Calculated properties

According to GGA-PBEsol, v_Hf⁰ (site 3 of 3) in C5 Hf3 Nb1 Ti1 [Cm] (30 atoms per supercell) has an average outward displacement of the defect's nearest neighbors of 0.104 Å and a largest atomic shift in the host crystal of 0.117 Å.

According to GGA-PBEsol, a (100)-oriented film of Ge3 Mg2 O8 (~10 Å thick, indexed on the ordered crystal's axes, outermost Mg replaced by Sn) has an electron affinity (EA) of 2.77 eV.

According to GGA-PBE, the (101̄0) facet of Fe1 Ni1 [R3̄m] (4.4 Å thick film) has a surface energy of 2.21 J/m².

At the PBE+D3 level, a (001)-oriented film of I1 K1 (~10 Å thick, outermost K replaced by Rb) shows an electron affinity (EA) of 1.44 eV.

At the PBE0 level, v_K⁰ (10-fold site) in K4 P2 Zn1 [R3̄m] (28-atom simulation cell, +1% equibiaxial strain parallel to (0001)) shows a theoretical largest eigenvalue gap in the neighborhood of the Fermi level of 1.333 eV, a theoretical E_LUMO − E_HOMO of 0.869 eV, a net magnetic moment of the simulation cell (spin only) of 1 μB and a largest on-site spin moment of 0.068 μB.

According to LDA, a sheet of WS2 [P63/mmc] (1 layer) has an ionization energy of 5.95 eV. In the lab, WS2 (R3m) shows an ionisation energy of 5.74 eV (film, 1 layer).

According to HSE06, the (100) facet of ordered Hf₀.₅Zr₀.₅Se₂ [I4̄m2] (7.9 Å thick film) has an electron affinity (EA) of 4.79 eV.

At the SevenNet-l3i5+D3(BJ) (machine-learned potential) level, ordered MgSi₀.₂₅Ge₀.₇₅N₂ [P1] shows a bulk modulus B of 159 GPa.

At the r²SCAN level, the (001) facet of rock salt MgS (15.5 Å thick film) (remark: doubtful: it includes the strain energy of another functional's geometry) shows a surface energy of 0.49 J/m².

At the PBE0@PBE level, a neutral N interstitial in Hf2N2S [Immm] (25-atom cell) shows a theoretical E_LUMO − E_HOMO of 1.990 eV, a net magnetic moment of the simulation cell (spin only) of 1 μB and a largest on-site spin moment of 0.178 μB.

At the GGA-PBE level, the (110) surface of ZrTi2N3 [I4/mmm] (6.5 Å film) shows an electronic DOS in a window of about ±0.2 eV centered on the Fermi energy of 0.384 states/eV per atom.

At the PBE+D3(BJ) level, the (101̄0) facet of wurtzite GaAs (13.8 Å thick film) shows a theoretical min. direct gap of 0.815 eV. Measurements on bulk GaAs (cubic, F-43m) find a band gap of 1.42 eV (direct).

At the r²SCAN level, the (001) facet of periclase (MgO) (12.6 Å thick film) shows a theoretical energy gap of 4.33 eV. In the lab, bulk MgO (Fm-3m) shows a band gap of 7.8 eV (direct).

According to r²SCAN, v_Sn⁰ in Hf1 O4 Sn1 [P4̄2₁m] (48 atoms per supercell, pure elements as reference) (remark: doubtful: it includes the strain energy of another functional's geometry) has an energy of formation of 13.14 eV.

According to GGA-PBE, AuGaAl [F-43m] has a unit cell dimension a of 6.116 Å, a mass per unit volume of 8.527 g cm⁻³, an average distance from each atom to its closest neighbor of 2.648 Å and a smallest interatomic separation of 2.648 Å.

At the r²SCAN level, Al_Ge (site 3 of 3) in ordered Si₁.₅Ge₁.₅N₄ [Pm] (16.7% Al-doped) (remark: doubtful: the moment doesn't fit the electron count, so bands are partly filled on this k-mesh) shows a net magnetic moment of the simulation cell (spin only) of 0.550 μB and a largest on-site spin moment of 0.150 μB.

According to r²SCAN, Hf_Nb in Al5 Cu1 Nb1 Ti1 [P4/mmm] (substituted fraction x = 1/4) has a unit cell dimension a of 3.823 Å, a unit-cell parameter c of 8.558 Å, a ⟨dNN⟩ (dopant site, 12-fold coordination) of 2.889 Å and a volumetric strain based on volume per atom of 1.311 %.

According to LDA, the (100) facet of Co1 Ni1 Si2 Ti1 [I4̄m2] (3.6 Å thick film) has an electron work function of 4.48 eV.

At the PET-OMat-S (machine-learned potential) level, ordered W₀.₂₅Mo₀.₇₅ [P4/mmm] shows an average volume per atom of 15.9 Å³/atom.

At the PBE+D3 level, CdHgZn2S4 [Cm] shows a reciprocal of the direction-averaged inverse hole effective mass of 0.337 m0.

At the HSE06@PBE level, O2 Sb1 Tl1 [P4mm] ((001) biaxial strain ε∥ = -2.25%, ordered-cell indexing) shows a theoretical largest eigenvalue gap in the neighborhood of the Fermi level of 1.722 eV and a theoretical E_LUMO − E_HOMO of 1.722 eV.

According to GGA-PBEsol, a (101) film of RbInTe2 (about 8 Å thick, with Cs for the outermost Rb) has a theoretical min. direct gap of 1.531 eV.

At the rev-vdW-DF2 level, Hg1 Se1 Sn1 Te1 [Pm] (in-plane biaxial strain of -1.6%, (100)-oriented, i.e. {100} in the tetragonal setting) (remark: doubtful) shows an electronic DOS in a window of about ±0.4 eV centered on the Fermi energy of 0.374 states/eV per atom.

At the LDA level, the (101̄0) facet of Hf1 N3 Zr2 [P3̄m1] (5.5 Å thick film) shows an electron work function of 4.02 eV.

According to LDA, a nanosheet of Br1 Fe1 Mn1 P1 [Pmm2] (1L) (remark: doubtful: it includes the strain energy of another functional's geometry) has a formation energy per atom of 0.02 eV per atom.

At the r²SCAN level, Hf substituting for In (site 2 of 3) in In3GaAlSb5 [R3m] (1 in 12) shows a unit cell dimension a of 4.526 Å, a unit-cell parameter c of 55.51 Å, a ⟨dNN⟩ (dopant site, 4-fold coordination) of 2.789 Å and a volumetric strain based on volume per atom of 0.158 %.

At the PET-MAD-S 1.6 (machine-learned potential) level, Al1 Mo2 Nb1 [Ama2] shows a bulk modulus B of 177 GPa.

At the GGA-PBE level, Cuᵢ⁰ in ordered Cd₀.₅Zn₀.₅O [P4̄m2] (32 atoms per supercell, pure elements as reference) shows an energy of formation of 1.56 eV.

According to rigid-ion Morse (force field), the (001) facet of Ba2 O4 Ti1 [I4/mmm] (20.2 Å thick film) has a surface energy of 0.63 J/m².

According to GGA-PBEsol, the (100) facet of body-centered tetragonal ZnO (5.5 Å thick film) has a surface energy of 0.62 J/m².

At the GGA-PBEsol level, v_O⁰ (site 4 of 4) in ordered Cd₀.₅Zn₀.₅WO₄ [P2] (24 atoms per supercell) shows an average outward displacement of the defect's nearest neighbors of 0.186 Å and a largest atomic shift in the host crystal of 0.913 Å.

According to optB88-vdW, ZrPtSn [F-43m] has a theoretical min. direct gap of 1.577 eV.